Simulation summary

Formula  Symmetry  Case  observed  Theory  Remark  Result
NaLi2AlF6  Iba2  -  -  PBE0  -  calculated band gap 10.36 eV
Ba4AsCl5  Immm  -  -  r²SCAN+rVV10  -  magnetic moment 0.00 μB per atom
Cs2NaSbF6  P4/nmm  -  -  r²SCAN+rVV10  -  shear modulus 10 GPa; Young's modulus 26 GPa
Ag3O  P-31m  -  -  r2SCAN meta-GGA  -  formation energy -0.13 eV per atom
PdBrCl  I-4  -  -  r²SCAN+rVV10  -  volume 23.7 Å³ per atom
CrGeO4  I41md  -  -  r²SCAN+U  -  lead of parallel spins over the best other order 30 meV per magnetic atom
Ga2PtRhY2  Pmn21  -  -  GGA-PBE  -  bulk modulus 111 GPa
NdRbSe2  R-3m  -  volume = 31.93 Å³/atom (153 K, diffraction)  GGA-PBE  -  volume 33.3 Å³ per atom
LuO2H  R-3m  -  -  r²SCANh  -  calculated band gap 5.21 eV
CaHI  P4/nmm  -  density = 3.76 g/cm³ (PbFCl type)  r2SCAN meta-GGA  -  density 3.79 g/cm³; energy above competing phases -21 meV/atom; cohesive energy 3.18 eV/atom
BaAl2Te4  I422  -  -  r2SCAN meta-GGA  -  magnetic moment 0.00 μB per atom
HoAgSe2  R-3m  -  -  HSE06 hybrid DFT  4f levels left out  calculated band gap 2.44 eV
Fe4NiO8  C2/m  -  -  r²SCAN+U  -  magnetic moment 0.00 μB per atom
BeMn2  I4/mcm  without spin polarization  -  r2SCAN meta-GGA  -  formation energy 0.21 eV per atom
Ga2MgTe4  I-4  -  -  r2SCAN meta-GGA  -  volume 32.7 Å³ per atom
AsSeBr  P3m1  -  -  diffusion Monte Carlo on cohesion (with LDA's fixed nodes, against r²SCAN+rVV10)  -  correction by diffusion Monte Carlo to the cohesive energy -0.20 eV per atom
AlBe2LiS4  Pc  -  -  GGA-PBE  -  magnetic moment 0.00 μB per atom
TlBa2NbO6  R-3  -  -  HSE06 hybrid DFT  -  volume 14.8 Å³ per atom
SiClF3  P21  -  -  r²SCAN+rVV10  -  density 2.28 g/cm³; energy above competing phases 9 meV/atom; cohesive energy 4.67 eV/atom
UB2C  Pmma  -  -  r2SCAN meta-GGA  -  density 10.21 g/cm³; energy above competing phases -6 meV/atom; cohesive energy 6.86 eV/atom; states at Fermi level 0.43 per eV per atom
AuKTe  P63/mmc  -  volume = 30.36 Å³/atom (diffraction)  GGA-PBE  -  volume 32.9 Å³ per atom
RbNb2MoRe3Te6  Pm  -  -  r2SCAN meta-GGA  -  density 7.10 g/cm³; cohesive energy 4.72 eV/atom
ThCl2F2  I4/m  -  -  r²SCAN+rVV10  -  density 4.98 g/cm³; energy above competing phases 14 meV/atom; cohesive energy 5.66 eV/atom
Fe2La8As9  C2/m  -  -  r2SCAN meta-GGA  -  largest atomic moment 3.08 μB; magnetisation 0.00 T; size of the spin polarisation at Fermi level 0.0 %; lead of parallel spins over the best other order -35 meV per magnetic atom
Mn4CaO8  P-1  -  -  r²SCAN+U  -  volume 13.0 Å³ per atom
B20 CoSi  -  -  density = 6.571 g/cm³ (FeSi type, X-ray)  r2SCAN meta-GGA  -  density 6.86 g/cm³; cohesive energy 5.18 eV/atom; states at Fermi level 0.144 per eV per atom
chalcopyrite SnZnP2  I-42d  -  -  derived from the RPA on formation and cohesion (on PBEsol's orbitals)  -  formation energy per P atom by the RPA -0.54 eV
AlRhO4H2  Pm  -  -  r²SCAN+rVV10  -  magnetic moment 0.00 μB per atom
SrBe4CdAs4  P-3m1  -  -  HSE06 hybrid DFT  -  formation energy -0.40 eV per atom
BaAg4CsTe4  P4/mmm  -  -  r²SCAN+rVV10  -  volume 30.2 Å³ per atom
tetragonal RbCrF3 perovskite  I4/mcm  -  -  r²SCAN+rVV10  -  formation energy -2.92 eV per atom
Hf2NiTe2  I4/mmm  -  -  r²SCAN+rVV10  -  formation energy -0.54 eV per atom